hexagonal FeGe in P6/mmm was studied in r2SCAN meta-GGA, where its cell volume per atom equals 15 Å3/atom. When FeGe (P213) is measured, the volume is 12.89 Å³/atom (diffraction).
Within PET-OMAD-S (machine-learned potential), rock salt MgSe in Fm-3m (P = 1.5 GPa) is found to have a cell volume per atom of 20 Å3/atom.
Within DFT (PBEsol), B2Re in R-3m (-1.6% isotropic strain within the (10-10) plane) is found to have a lowest optical-branch frequency at the BZ center (negative for an imaginary mode) of 88.59 1/cm.
GeSi3Ta2 in P4/nmm (lattice parameters set to W2GeSi3 values) was studied in r2SCAN meta-GGA, where its intrinsic resistivity at 300 K equals 8 uOhm cm. When unstrained TaGe0.5Si1.5 (alloy, P6222) is measured, the resistivity is 73 μΩ cm (298 K).
Within SCAN, SrMg6InGa in P4mm is found to have a cell volume per atom of 24 Å3/atom.
Within DFT (PBEsol), CaLaZnCu in P3m1 (remark: without LO-TO splitting) is found to have an ω_max(Γ) of 308 1/cm.
Ba2SrIn in P4mm was studied in r2SCAN meta-GGA, where its phonon-limited basal-plane resistivity at room temperature equals 92.91 uOhm cm, its phonon resistivity ρph parallel to c at room temperature equals 127.8 uOhm cm, its electron-phonon interaction constant lambda equals 0.631 and its mean free path of electrons at room temperature equals 3.236 nm.
AlZr3 in P63/mmc was studied in PET-OMAD-S (machine-learned potential), where its lowest optical-branch frequency at the BZ center (negative for an imaginary mode) equals 81.51 1/cm.
Mg2Mn3O8 in P63mc was studied in vdW-DF-cx, where its net spin moment equals 0.7 Bohr magnetons per atom.
half-Heusler BiNiY (P = 2 GPa) was studied in r2SCAN meta-GGA, where its computed min. direct gap equals 1.083 eV.
chalcopyrite CuGaTe2 in I-42d (+1.5% uniaxial strain along [001], other dimensions held) was studied in RS-DDH, where its computed energy gap equals 1.0 eV. In the lab, unstrained CuGaTe2 (chalcopyrite, I-42d) shows a band gap of 1.23 eV.
GeIn2Ni3 in P6/mmm was studied in r2SCAN meta-GGA, where its cell volume per atom equals 16 Å3/atom.
Within DFT (PBEsol), AgNO3 in R3c is found to have a computed energy gap of 1.6 eV.
Within PET-OMat-S (machine-learned potential), Mo2NiRu3 in P3m1 (applied [11-20]–[1-100] shear of +0.75%) (remark: without LO-TO splitting) is found to have an ω_max(Γ) of 245 1/cm.
LaYGe2 in Amm2 was studied in SevenNet-l3i5 (machine-learned potential), where its lowest optical-branch frequency at the BZ center (negative for an imaginary mode) equals 67.00 1/cm.
AuMgZn2 in I4/mmm was studied in HSE06 hybrid DFT, where its lowest optical-branch frequency at the BZ center (negative for an imaginary mode) equals 104.2 1/cm.